{"formula": "trigonal Sr3Ti2ZrO9", "sg": "P-3m1, #164", "xc": "DFT-PBEsol", "volume [Å³ per atom]": 12.5}
{"formula": "monoclinic InGaTe2S", "sg": "Cm, #8", "xc": "r2SCAN+D3(BJ)", "volume [Å³ per atom]": 28.9}
{"formula": "hexagonal TiAuAl", "sg": "P-6m2, #187", "xc": "rSCAN", "volume [Å³ per atom]": 16.5}
{"formula": "tetragonal AgAl4Si", "sg": "I41/amd, #141", "xc": "DFT-r2SCAN", "volume [Å³ per atom]": 18.3}
{"formula": "tetragonal TaNi6Sn", "sg": "P4/mmm, #123", "case": "-2% biaxial strain parallel to (110)", "xc": "PET-OMat-S (machine-learned potential)", "volume [Å³ per atom]": 12.4}
{"formula": "W2SiGe", "sg": "Pmmm", "xc": "DFT-PBEsol", "volume [Å³ per atom]": 14.8}
{"formula": "Sc2InAlN4", "sg": "P4mm", "case": "+2.25% biaxial strain in the (001) plane", "xc": "DFT-HSE06", "volume [Å³ per atom]": 11.3}
{"formula": "TiMo3S2Se6", "sg": "P3m1", "case": "-1.5% biaxial strain in the (0001) plane", "xc": "GFN1-xTB (tight binding)", "remark": "doubtful: it relaxed to a cell whose proportions differ from the given one's by over 8%", "volume [Å³ per atom]": 19.0}
{"formula": "Zr4TiAg", "sg": "P4/mmm", "xc": "r2SCAN+SOC", "volume [Å³ per atom]": 21.2}
{"formula": "monoclinic Ga2AsSb", "sg": "Cm, #8", "xc": "DFT-PBEsol", "volume [Å³ per atom]": 25.5}
{"formula": "monoclinic CsRb2NbSe3Te", "sg": "Cm, #8", "case": "+3% uniaxial deformation along [010]", "xc": "DFT (LDA)", "volume [Å³ per atom]": 35.5}
{"formula": "PdPtF6", "sg": "R-3", "experimental value": "volume 13.11 Å³/atom (diffraction)", "xc": "DFT-PBEsol", "volume [Å³ per atom]": 13.4}
{"formula": "tetragonal MgTi2Pt3", "sg": "P4/mmm, #123", "xc": "DFT-r2SCAN", "volume [Å³ per atom]": 15.4}
{"formula": "cubic Zr2MoCu", "sg": "Fm-3m, #225", "xc": "DFT-HSE06", "volume [Å³ per atom]": 17.9}
{"formula": "monoclinic Y4Co4InGa", "sg": "C2/m, #12", "xc": "DFT-HSE06", "remark": "doubtful: it relaxed to a cell whose proportions differ from the given one's by over 8%", "volume [Å³ per atom]": 20.9}
{"formula": "tetragonal zirconium monosulfide", "sg": "P4/nmm, #129", "experimental value": "volume 19.88 Å³/atom (diffraction)", "xc": "DFT-r2SCAN", "volume [Å³ per atom]": 18.0}
{"formula": "ilmenite-type zinc metatitanate", "case": "+1.5% uniaxial deformation along [0001]", "xc": "rigid-ion Morse (force field)", "volume [Å³ per atom]": 10.5}
{"formula": "orthorhombic In2BiPO8", "sg": "Immm, #71", "xc": "vdW-DF2", "volume [Å³ per atom]": 12.9}
{"formula": "tetragonal ZrVAg", "sg": "P4/nmm, #129", "case": "at 7.5 GPa", "xc": "AM05", "volume [Å³ per atom]": 16.3}
{"formula": "tetragonal Ba2TaSnO6", "sg": "P4/mmm, #123", "xc": "DFT-HSE06", "volume [Å³ per atom]": 14.5}
{"formula": "orthorhombic AgIn2NiBi2", "sg": "F222, #22", "xc": "DFT-r2SCAN", "volume [Å³ per atom]": 22.6}
{"formula": "tetragonal Ba2SrCaAg", "sg": "P4/mmm, #123", "xc": "vdW-DF-cx", "volume [Å³ per atom]": 46.3}
{"formula": "monoclinic AlBN2", "sg": "Cm, #8", "case": "-1.5% biaxial strain parallel to (001)", "xc": "rev-vdW-DF2", "volume [Å³ per atom]": 8.8}
{"formula": "triclinic Al4Se4BrClI2", "sg": "P1, #1", "xc": "rVV10", "volume [Å³ per atom]": 30.2}